PBE run on B2 CsI finished: ΔH_f = -1.5 eV/atom; vs measured: formation enthalpy = -337 kJ/mol, or -1.75 eV/atom (298 K)
r2SCAN+D4 run on cubic Laves phase GdAl2 finished: local spin moment on Gd = 7.34 Bohr magnetons
r2SCAN-L run on pyrite-type RuS2 (space group Pa-3) finished: volume per atom = 15 Å3/atom; vs measured: volume = 14.72 Å³/atom (diffraction)
r2SCAN-L run on tetragonal Cs2PdSe8 (space group I41/acd) finished: volume per atom = 35 Å3/atom
QSGW with the vertex run on tetragonal RbPb2Br5 (space group I4/mcm), lattice parameters and atomic positions from r2SCAN+rVV10 finished: computed bandgap energy = 5.4 eV; vs measured: optical gap = 3.51 eV (tetragonal layered, powder, optical absorption spectroscopy)
AM05 run on karrooite (MgTi2O5) (space group Cmcm) finished: shear modulus (isotropic average) = 73.9 GPa, aggregate Young's modulus = 193 GPa, aggregate Poisson's ratio = 0.308, elastic constant C11 = 312 GPa, elastic constant C12 = 150 GPa, elastic constant C13 = 106 GPa; vs measured: Young's modulus = 250 GPa (298 K)
PBE run on Ir3Ge7-type Mo3Sb7 finished: net magnetic moment μ = 0.0 μ_B/atom
r2SCAN run on Li2WO4 (space group R-3) finished: volume per atom = 14 Å3/atom; vs measured: volume = 13.61 Å³/atom (diffraction)